Computed values

Formula, Symmetry, Case, observed, Method, Remark, Result
rhombohedral Cu2ScAlO4 (copper scandium aluminum oxide), R-3m, "(1,1) superlattice", -, r²SCAN, -, me* 0.63 m₀
rhombohedral MnAsTe2, R-3m, "(2,2) superlattice", -, PET-OMat-S (machine-learned potential), -, mean atomic volume 25.0 Å^3/atom
tetragonal Ta-Au-Zn compound TaAu3Zn2, P4/mmm, -, -, r²SCAN, -, D_calc 15.38 g/cm^3; average distance from each atom to its closest neighbor 2.771 Å; a 2.977 Å; c 11.00 Å; average distance from Ta to its 12 nearest neighbors 2.907 Å
B19 AuTi martensite, -, -, -, HISS, -, magnetic moment 0.73 Bohr magnetons per atom
monoclinic GaScGeTe, P2_1/m, "(2,2) superlattice", -, GAM, -, electronic density of states near the Fermi level (within about 0.4 eV) 0.370 states/eV per atom
orthorhombic Cr-Ir compound CrIr, Pmma, -, -, LDA, -, electronic density of states near the Fermi level (within about 0.4 eV) 0.926 states/eV per atom
rhombohedral Cu3KRb2AsP, R3m, -, -, LDA, doubtful: it includes the strain energy of another functional's geometry, E_f -0.22 eV per atom
NbWB4, R-3m, 2 + 2 superlattice, -, MACE-MPA-0 (machine-learned potential), -, bulk modulus B 315 GPa
tetragonal Mn-Co-Sn compound MnCo2Sn, P4/mmm, -, "MnCo2Sn (Fm-3m): formation enthalpy = -62.41 kJ/mol (powder, 298 K, high-temperature direct synthesis calorimetry)", BLYP, doubtful: it includes the strain energy of another functional's geometry, E_f 0.22 eV per atom
SiSe2, I-42d, -, SiSe2 (Ibam): volume = 28.25 Å³/atom (diffraction), PBEsol, -, mean atomic volume 25.4 Å^3/atom
tetragonal Ti-Fe-Ir compound Ti4Fe3Ir, P4/mmm, -, -, BEEF-vdW, -, electronic density of states near the Fermi level (within about 0.4 eV) 0.706 states/eV per atom; spin polarisation in the vicinity of the Fermi level 32.20 %; largest local magnetic moment (spin contribution) 0.563 Bohr magnetons; magneto-crystalline anisotropy energy per atom (positive values indicate an easy axis) 0.003 meV/atom; magnetocrystalline anisotropy energy per unit volume (positive values favor an easy axis) 0.033 MJ/m³; μ_orb of the most magnetic element 0.007 Bohr magnetons
cubic Li-Nb-Fe-Pb compound LiNbFePb, F-43m, -, -, HSE06, -, mean atomic volume 14.6 Å^3/atom
ZnCdSb2P2, Pm, 1 + 1 superlattice, -, MS0, -, electronic density of states near the Fermi level (within about 0.4 eV) 0.315 states/eV per atom
NiAs-type BaO, -, -, "BaO (rock salt, Fm-3m): shear modulus = 36.79 GPa (296 K, adiabatic, Hill average of single-crystal constants, ultrasonic pulse)", PBEsol, -, shear modulus (VRH average) 29.93 GPa; isotropic Young's modulus in the Voigt–Reuss–Hill (VRH) scheme 79.38 GPa; second-order elastic constant C11 115.0 GPa; second-order elastic constant C12 67.21 GPa; second-order elastic constant C13 37.85 GPa; second-order elastic constant C33 171.8 GPa
tetragonal Mg-Ru-Cu-Ag compound Mg4Ru2CuAg, P4/mmm, "(1,1) superlattice", -, rev-vdW-DF2, doubtful: it includes the strain energy of another functional's geometry, E_f -0.03 eV per atom
trigonal Zr-Ni-Au-Al compound ZrNiAuAl, P-3m1, -, -, PBEsol, -, E_f -0.64 eV per atom
orthorhombic Sc-Ag-Mg compound Sc2AgMg, Cmcm, -, -, MS2, -, electronic density of states near the Fermi level (within about 0.4 eV) 0.869 states/eV per atom
orthorhombic Fe-Al-Ga compound Fe6AlGa, Pmmn, "(2,2) superlattice", -, TASK, -, electronic density of states near the Fermi level (within about 0.4 eV) 0.672 states/eV per atom; spin polarisation in the vicinity of the Fermi level -57.01 %; largest local magnetic moment (spin contribution) 2.664 Bohr magnetons
trigonal BiAl2Cs2AsH2, P3m1, "(2,2) superlattice", -, r²SCAN, -, mean atomic volume 27.5 Å^3/atom
orthorhombic WMnO4 (tungsten manganese oxide), Cmcm, -, -, PBEsol+DMFT, not the ground state, largest screened d-shell local moment in the paramagnetic phase 4.811 Bohr magnetons; largest unscreened (instantaneous) d-shell local moment 4.830 Bohr magnetons
orthorhombic Mn-Fe compound Mn5Fe, Cmmm, -, -, PBEsol, doubtful, bulk modulus B 200 GPa
tetragonal Pt-Au-In compound Pt2AuIn, I4/mmm, -, -, r²SCAN, -, calculated band gap Eg 0.00 eV
A15 AlNb3, Pm-3n, -, -, r²SCAN, -, electronic density of states near the Fermi level (within about 0.4 eV) 1.221 states/eV per atom
tetragonal Ti-Mn-Rh compound Ti4Mn3Rh, P4/mmm, -, -, WC, -, electronic density of states near the Fermi level (within about 0.4 eV) 0.893 states/eV per atom
CaPd2GeSi, I4mm, -, -, HSE06, -, electronic density of states near the Fermi level (within about 0.4 eV) 0.415 states/eV per atom
full-Heusler InCo2Cr, -, -, -, BEEF-vdW, -, electronic density of states near the Fermi level (within about 0.4 eV) 1.251 states/eV per atom; spin polarisation in the vicinity of the Fermi level 50.94 %; largest local magnetic moment (spin contribution) 1.908 Bohr magnetons
tetragonal VZn2Se2S2, P-4, "(2,2) superlattice", -, AM05, -, magnetic moment 0.14 Bohr magnetons per atom
tetragonal UBiTe (uranium bismuth telluride), P4/nmm, -, -, MACE-MPA-0 (machine-learned potential), -, mean atomic volume 29.9 Å^3/atom
orthorhombic Cr-W compound CrW3, Immm, -, -, OFR2, -, electronic density of states near the Fermi level (within about 0.4 eV) 0.560 states/eV per atom
ZrSeHI, -, "two-dimensional (2D) nanosheet, 2L, θ = 180°, Se atop H", -, HLE17, -, calculated band gap Eg 0.49 eV
monoclinic Cu-Pt-Al compound CuPtAl3, P2/c, "(2,2) superlattice", -, HISS, "doubtful: the k-mesh, or the interpolation on it, may be too coarse", electronic density of states near the Fermi level (within about 0.4 eV) 0.128 states/eV per atom
orthorhombic CsRb3Pt2Sb4 (cesium rubidium platinum antimonide), Amm2, -, -, HSE06, -, D_calc 5.604 g/cm^3; average distance from each atom to its closest neighbor 3.027 Å; a 6.862 Å; unit-cell parameter b 7.532 Å; c 14.52 Å; average distance from Sb to its 3 nearest neighbors 2.705 Å